## rhombohedral Li₄Fe₃GaO₈(10-14) surface [R-3m, No. 166]
r²SCAN results
surface energy per unit area: 1.6 J/m2

## rhombohedral SrPb₂SnTe₄ [R-3m, No. 166]
r²SCAN results
theoretical energy gap: 1.1 eV

## layered perovskite neodymium dititanate
r2SCAN+U results
modulus of rigidity: 80 GPa
elastic modulus: 206 GPa

## tetragonal HfZrNi₄B₄ [P4/mmm, No. 123], no spin
r²SCAN results
ρ_calc: 8.92 g/cc
atomisation energy per atom: 6.21 eV/atom
density of states at the Fermi energy: 0.514 per eV per atom

## tetragonal AlCrSbO₆ [P4₂nm, No. 102]
r²SCAN results
highest magnetic moment on any atom: 1.72 Bohr magnetons
magnetisation μ0M: 0.00 T
energy of the lowest non-ferromagnetic order relative to the ferromagnetic state: -3 meV per magnetic atom

## monoclinic MgBe₂Te₃ [Cc, No. 9]
AFQMC on cohesion (with the RPA's size correction) results
AFQMC cohesive energy: 3.298 eV/atom
ratio of the correlation contribution to the total cohesive energy: 34 %

## gamma-trititanium pentoxide
r2SCAN+DMFT at 600 K with a fixed double counting, paramagnetic results
band gap of the paramagnetic state from DMFT: 0.0 eV
instantaneous local moment (DFT+DMFT): 1.284 Bohr magnetons
DMFT local moment m_loc on long timescales: 0.33 Bohr magnetons
experiment: Ti3O5 (C2/m): band gap = 0.14 eV

## cubic Ta₂NbOs [Fm-3m, No. 225]
r²SCAN results
modulus of rigidity: 109 GPa
elastic modulus: 286 GPa